DFT results

Compound	Symmetry	Case	Method	Volume [Å^3/atom]	expt.
K₂AgRhH₆	P3̄m1, #164	-	PBEsol	14.8	-
HfPd₂Mg	P6₃/mmc, #194	-	PET-MAD-S 1.6 (machine-learned potential)	17.5	-
orthorhombic LaInO₃	Pnma, #62	[100] axis strained uniaxially by -0.75%	HSE06	14.0	unstrained LaInO3 (Pnma): volume = 13.97 Å³/atom (295 K, diffraction)
CsRbLi₂HfSe₄	P2, #3	-	PET-MAD-S 1.6 (machine-learned potential)	30.8	-
α-Ta₂C	P3̄m1, #164	biaxial ε_∥ = +1.6%, (112̄0) plane	r2SCAN+SOC	14.1	unstrained Ta2C (P-3m1): volume = 13.77 Å³/atom (293 K, diffraction)
Cd2SSe	R3m	-	r2SCAN	27.1	-
AuIn	I4₁/amd, #141	-	r2SCAN-L	21.1	-
ordered CGe₀.₅Si₃.₅	R3m, #160	-	PBEsol	15.9	-
MoPt₂Ag	P4/mmm, #123	-	HSE06	15.6	-
TiNb2Mn3	P4/mmm	-0.5% uniaxial strain along [100]	PBEsol	13.5	-
AuAsTe	Cm, #8	-	LDA	23.1	-
Ca₂PdAu	Fm3̄m, #225	biaxial ε_∥ = -0.5%, (110) plane	PET-OMat-S (machine-learned potential)	23.2	-
Nb2ZnGa5	Cmmm	-	HSE06	15.6	-
Hf₄Al₂CB	P3̄m1, #164	-	MS-PBEl	17.2	-
LaNi₂Ge₂	I4/mmm, #139	-	HSE06	17.3	-
Ba₄FeCuO₆	C2/m, #12	-	r2SCAN	17.5	-
BaCaIr₂Ge₆	Amm2, #38	P = 6 GPa	r2SCAN	19.3	-
Ti₃Sn	Pm3̄m, #221	[111] axis strained uniaxially by +0.5%	PET-MAD-S 1.6 (machine-learned potential)	18.0	-
Ba2PdAuP2	P-6m2	-	rev-vdW-DF2	25.4	-
SrRhGa	P4/nmm, #129	biaxial ε_∥ = -0.75%, (001) plane	HISS	24.1	-
InAl₂BP₄	R3m, #160	-	r2SCAN	19.5	-
ordered Hg₀.₂Zn₀.₈Te	R3m, #160	-	vdW-DF-C09	29.1	-
Al₅GaSn	P4/mmm, #123	-	OFR2	18.8	-
Zn₄InGaO₇	P6₃/mmc, #194	biaxial ε_∥ = +2.4%, (0001) plane	MACE-MPA-0 (machine-learned potential)	12.7	-
BaCu2Se2	I4/mmm	-	PET-OMAD-S (machine-learned potential)	20.7	volume = 21.52 Å³/atom (diffraction)
Sc₆SbAs₃Se₂	C2, #5	-	r2SCAN	21.3	-
B2 NiAl	-	-	MS-PBEl	11.9	volume = 11.96 Å³/atom (diffraction)
Cd5Se3Te2	Immm	-	SCAN+rVV10	24.6	-
Au2AgZn	Pm	-	PET-OMAD-S (machine-learned potential)	16.1	-
BaMnCoP₂	I4̄m2, #119	-	PBEsol	17.3	-
MAX-phase V₂GaC	-	[112̄0] axis strained uniaxially by +2.4%	PET-OMat-S (machine-learned potential)	12.2	-
ordered Sr₂Sb₀.₅As₀.₅	P4/mmm, #123	-	r2SCAN+SOC	36.9	-